Computed values

1. Gd3Pd7P4 (C2/m): DFT-r2SCAN formation enthalpy -1.04 eV/atom
2. Al<sub>5</sub>SrKGe (No. 129): r2SCAN+rVV10 formation enthalpy -0.25 eV/atom
3. InCoO<sub>3</sub> (No. 11): r2SCAN+U formation enthalpy -1.51 eV/atom
4. Ac2HfTe5 (Pnma): DFT-r2SCAN formation enthalpy -1.56 eV/atom
5. Fe2VAl (Fm-3m): DFT-r2SCAN formation enthalpy -0.26 eV/atom
6. B2 CoGa (Pm-3m): DFT-r2SCAN formation enthalpy -0.19 eV/atom; vs observed: formation enthalpy -71 kJ/mol (B2)
7. InNi<sub>2</sub>Lu<sub>2</sub> (No. 65): DFT-r2SCAN formation enthalpy -0.55 eV/atom
8. Rh<sub>2</sub>Sr (No. 194): DFT-r2SCAN formation enthalpy -0.27 eV/atom
9. scandium(I) chloride (No. 166): r2SCAN+rVV10 formation enthalpy -1.74 eV/atom
10. Th<sub>4</sub>Bi<sub>2</sub>LiTe<sub>3</sub> (No. 166): r2SCAN+rVV10 formation enthalpy -1.03 eV/atom
11. pyrite-type PtBi2 (Pa-3): r2SCAN+rVV10 formation enthalpy -0.27 eV/atom
12. alpha-CsPbI3 (Pm-3m): r2SCAN+rVV10 formation enthalpy -1.14 eV/atom; vs observed: CsPbI3 (Pnma): formation enthalpy -538.9 kJ/mol (solution calorimetry in DMSO)
13. CaC2-type LuC2 (I4/mmm): DFT-PBE formation enthalpy -0.15 eV/atom; vs observed: formation enthalpy -117 kJ/mol (298 K)
14. Cs2Pt3Si4 (Ibam), no spin: r2SCAN+rVV10 formation enthalpy -0.41 eV/atom
15. Ga<sub>2</sub>Ir<sub>2</sub>Ba (No. 129): DFT-PBE formation enthalpy -0.45 eV/atom
16. TbNi2B6 (Cmmm): DFT-PBEsol formation enthalpy -0.44 eV/atom
17. Nb2Al2Si2H (P1): DFT-r2SCAN formation enthalpy -0.31 eV/atom
18. beta-zinc tetraborate: r2SCAN+rVV10 formation enthalpy -2.47 eV/atom
19. Cu<sub>2</sub>Lu<sub>2</sub>Li<sub>2</sub>P<sub>3</sub> (No. 164): DFT-r2SCAN formation enthalpy -1.05 eV/atom
20. Be2C (Fm-3m): r2SCAN+rVV10 formation enthalpy -0.30 eV/atom; vs observed: formation enthalpy -0.4042 eV/atom (298.15 K)
21. Al<sub>6</sub>PtSr<sub>4</sub>O<sub>12</sub> (No. 217): DFT-r2SCAN formation enthalpy -3.08 eV/atom
22. LaSeI (No. 166): HSE06+D3 formation enthalpy -2.03 eV/atom
23. UMgPb<sub>2</sub>O<sub>6</sub> (No. 14): DFT-r2SCAN formation enthalpy -2.42 eV/atom
24. AlLuB<sub>2</sub>O<sub>6</sub> (No. 15): DFT-r2SCAN formation enthalpy -3.12 eV/atom